DFT results

When the (11-20) surface of Cu2InGaO4 (P-3m1) (4.7 Å film) is calculated with PBEsol, the calculated band gap is 0.34 eV. We ran HSE06 on a (11-20) slab of trigonal In<sub>2</sub>GaPAs<sub>2</sub> (P3m1) (8.4 Å slab) and found that its calculated band gap is 1.72 eV. In the lab, bulk Sb2O3 (Pccn) shows a band gap of 3.32 eV (powder, UV-Vis diffuse reflectance). We ran PBEsol+D3(BJ) on a (001) slab of orthorhombic antimony(III) oxide (Pccn) (10.8 Å slab) and found that its calculated band gap is 1.80 eV. Experiment gives bulk ZnSe0.5Te0.5 (alloy, F-43m) a band gap of 2.3 eV. We ran HSE06@PBE on a (11-20) slab of trigonal ordered ZnSe<sub>0.5</sub>Te<sub>0.5</sub> (P3m1) (4.1 Å slab) and found that its calculated band gap is 3.69 eV. When bulk GeO2 (hexagonal, quartz type, P3121) is measured, the band gap is 6.6 eV. When the (0001) surface of α-quartz GeO2 (P3221) (5.7 Å film) is calculated with PBE+D3(BJ), the calculated band gap is 1.93 eV. When a (11-20) slab of rhombohedral InAlPSb (R3m) (8.4 Å slab) is calculated with PBE, the calculated band gap is 0.90 eV. We ran revPBE+D3 on the (11-20) surface of Ga2InAsSb2 (P3m1) (6.5 Å film) and found that its calculated band gap is 0.19 eV. When monoclinic Na<sub>2</sub>AgAl<sub>3</sub>O<sub>6</sub> (C2/m) is calculated with PBE0, the calculated band gap is 4.62 eV. When triclinic ScAlBr<sub>5</sub>Cl (P1) is calculated with PBE, the calculated band gap is 2.09 eV. When orthorhombic NaBiSSe (Pmn2<sub>1</sub>) is calculated with PBEsol, the calculated band gap is 0.79 eV. When the (001) surface of ReP3 (Pnma) (12.9 Å film) is calculated with PBE, the calculated band gap is 0.00 eV. We ran HSE06@PBE on a sheet of MoSe2 and found that its calculated band gap is 1.93 eV.